According to r²SCAN, La3CuAu2 (space group #65) has an average volume per atom of 26.1 Å3/atom.

At the r²SCAN level, K2Ag2PuS4 (space group #12) shows an average volume per atom of 24.3 Å3/atom.

According to r2SCAN+rVV10, IrI2Br (space group #12) has an average volume per atom of 30.9 Å3/atom.

According to r2SCAN+U, Ba2PtNpO6 (space group #12) has an average volume per atom of 16.3 Å3/atom.

According to r²SCAN, Li4Be3(PO4)3I (space group P-43n) has an average volume per atom of 11.8 Å3/atom.

Experimentally, C4S3Cl4 (P-1) has a volume of 21.18 Å³/atom (180 K, diffraction). At the r2SCAN+rVV10 level, C4S3Cl4 (space group #2) shows an average volume per atom of 20.4 Å3/atom.

According to r2SCAN+rVV10, La4IrPdTe2 (space group #10) has an average volume per atom of 30.5 Å3/atom.

According to r²SCAN, SrCu2S2 (space group #70) has an average volume per atom of 18.9 Å3/atom.

According to r²SCAN, Ag4MgO6 (space group R-3m) has an average volume per atom of 16.0 Å3/atom.

At the r2SCAN+U+rVV10 level, LiTlCuBr4 (space group #2) shows an average volume per atom of 28.4 Å3/atom.

At the r²SCAN level, KPuF4 (space group #123) shows an average volume per atom of 16.5 Å3/atom.

At the r2SCAN+rVV10 level, Fr2LiAcCl6 (space group #225) shows an average volume per atom of 31.7 Å3/atom.

According to r2SCAN+rVV10, Ba6AuI3Br2 (space group C2/m) has an average volume per atom of 39.5 Å3/atom.

According to r2SCAN+U, Mn2OF3 (space group Cmcm) has an average volume per atom of 12.0 Å3/atom.

At the r2SCAN+rVV10 level, (H3O)2HfF6 (space group #164) shows an average volume per atom of 12.4 Å3/atom.

According to r2SCAN+rVV10, Tl2ZnSnS4 (space group #121) has an average volume per atom of 24.3 Å3/atom.

At the r²SCAN level, Sr2SnN2 (space group #64) shows an average volume per atom of 20.2 Å3/atom.

At the r²SCAN level, Rh2NiSb (space group #59) shows an average volume per atom of 14.4 Å3/atom.

At the r²SCAN level, Y8As3NSe4 (space group #166) shows an average volume per atom of 23.1 Å3/atom.

According to r²SCAN, Sc3Co2Ni7 (space group #166) has an average volume per atom of 13.0 Å3/atom.

When C5H5AgClN3O3 (P21212) is measured, the volume is 12.00 Å³/atom (298 K, diffraction). According to r2SCAN+rVV10, C5H5AgClN3O3 (space group #18) has an average volume per atom of 11.4 Å3/atom.

According to r2SCAN+rVV10, Cs2CoFeS4 (space group #70) has an average volume per atom of 28.3 Å3/atom.

According to r²SCAN, Mg8RhSn2 (space group Immm) has an average volume per atom of 21.2 Å3/atom.

At the r2SCAN+U level, Tl3NpI8 (space group #21) shows an average volume per atom of 47.4 Å3/atom.